Computed values

## TiVO4 (titanium vanadium oxide) [Cmmm, #65], (100) slab, 13.0 Å thick layer
DFT-PBE results
magnetic moment per atom: 0.2 μB per atom

## La2Co3 [Cmce], (110) surface, 6.4 Å film
DFT-PBEsol results
magnetic moment per atom: 0.3 μB per atom

## bcc Fe
DFT-PBE results
magnetic moment per atom: 2.1 μB per atom
lab value: saturation moment per atom = 2.22 μB (from saturation magnetisation)

## α-Sr2VO4 [I4/mmm, #139]
DFT-PBEsol results
magnetic moment per atom: 0.1 μB per atom

## (11-20)-oriented intermetallic RhCo surface [P-6m2, #187], 5.2 Å thick layer
DFT-PBEsol results
magnetic moment per atom: 1.4 μB per atom

## alpha-TiCl3, nanosheet, 1-layer slab
DFT (LDA) results
magnetic moment per atom: 0.2 μB per atom

## TaNb2Cr3N6 (tantalum niobium chromium nitride) [P31m, #157]
SCAN results
magnetic moment per atom: 0.4 μB per atom

## MnFe [Pm-3m]
DFT (r2SCAN) results
magnetic moment per atom: 1.7 μB per atom

## Fe2Si (iron silicide) [I4/mmm, #139], (001) slab, 13.2 Å thick layer
DFT-PBEsol results
magnetic moment per atom: 1.0 μB per atom

## MnVFe2Co2Si2 [P-4m2, #115]
RPBE results
magnetic moment per atom: 0.7 μB per atom

## L10 NiPt [P4/mmm, #123]
DFT-PBEsol results
magnetic moment per atom: 0.5 μB per atom
lab value: Ni0.5Pt0.5 (alloy, Fm-3m): saturation moment per atom = 0.22 μB (average moment per atom)

## K4Na2MnCl8 [I4/mmm]
PBE+rVV10L+U results
magnetic moment per atom: 0.3 μB per atom

## HfTaCrN3 (hafnium tantalum chromium nitride) [Imm2, #44]
DFT-PBEsol results
magnetic moment per atom: 0.3 μB per atom

## CrSiTe3 [R-3, #148], nanosheet, 2-layer slab
DFT-PBE results
magnetic moment per atom: 0.6 μB per atom

## intermetallic NiIr3 [Pm-3m, #221]
DFT (LDA) results
magnetic moment per atom: 0.3 μB per atom

## MnO (manganese oxide), (001) slab, thickness: approx. 11 Å
DFT-PBE results
remark: not the ground state
magnetic moment per atom: 2.4 μB per atom

## NiFe, (001) film, about 9 Å thick ({110} on the underlying cubic axes)
DFT (r2SCAN) results
magnetic moment per atom: 1.9 μB per atom

## Li2CoTiO4 [C2/m], (010) surface, 5.9 Å film
hybrid DFT (HSE06) results
magnetic moment per atom: 0.4 μB per atom

## (100)-oriented rutile VO2 surface [P4_2/mnm, #136], 4.6 Å thick layer
DFT (LDA) results
magnetic moment per atom: 0.3 μB per atom

## (111)-oriented intermetallic VPt3 surface [Pm-3m, #221], 4.5 Å thick layer
DFT-PBE results
magnetic moment per atom: 0.1 μB per atom

## TiNbO4 [F222]
HSE03 results
magnetic moment per atom: 0.1 μB per atom

## Ni4SiGeO8 [F-43m, #216]
PW91 results
magnetic moment per atom: 0.6 μB per atom

## MoPtS3Se [Pm, #6], nanosheet, 2-layer slab
optB88-vdW results
magnetic moment per atom: 0.0 μB per atom

## Pr2TiAlO6 (praseodymium titanium aluminum oxide) [R-3, #148]
DFT-PBE results
magnetic moment per atom: 0.5 μB per atom